Calculated properties

| compound | symmetry | system | theory | average volume per atom [Å³/atom] | observed |
|---|---|---|---|---|---|
| rhombohedral Mg$_5$Cd$_2$Te$_7$ | R3m | - | MACE-MPA-0+D3(BJ) (machine-learned potential) | 33.5 | - |
| cubic RhPSe | P2$_1$3 | - | DFT (r2SCAN) | 16.5 | - |
| Cu3Si | I4/mmm | - | DFT (r2SCAN) | 11.6 | - |
| orthorhombic BaSO$_4$ | Cmcm | - | DFT (r2SCAN) | 17.0 | BaSO4 (Pnma): volume 14.45 Å³/atom (diffraction) |
| HfCoGe2 | P4/nmm | +3% biaxial strain in the (110) plane | r2SCAN+rVV10 | 16.2 | - |
| tetragonal CuIrW$_2$ | I4/mmm | - | hybrid DFT (HSE06) | 14.3 | - |
| Cs2MoO2S2 | C2/c | -1.2% biaxial strain in the (001) plane | r2SCAN+D3(BJ) | 27.5 | - |
| tetragonal NiV | P4/nmm | - | r2SCAN+rVV10 | 11.7 | - |
| cubic PbLi$_3$ | Fm$\bar{3}$m | under 3 GPa | AM05 | 16.9 | PbLi3 (Fm-3m) at ambient pressure: volume 18.69 Å³/atom (diffraction) |
| tetragonal GaIn$_4$P$_4$As | I$\bar{4}$m2 | under 1 GPa | r2SCAN+SOC | 24.7 | - |
| tetragonal RhLaSi$_3$ | I4mm | - | PET-OMAD-S (machine-learned potential) | 17.5 | - |
| ScBiSe | I4/mmm | - | HSE12s | 24.7 | - |
| monoclinic Al$_2$La$_2$S | C2/m | - | hybrid DFT (HSE06) | 25.4 | - |
| MnCu | P4/mmm | - | HISS | 14.5 | - |
| triclinic Cu$_2$TlKBr$_3$Cl | P1 | - | DFT (r2SCAN) | 29.8 | - |
| VRuIrGa | F-43m | at 4.5 GPa | hybrid DFT (HSE06) | 13.3 | - |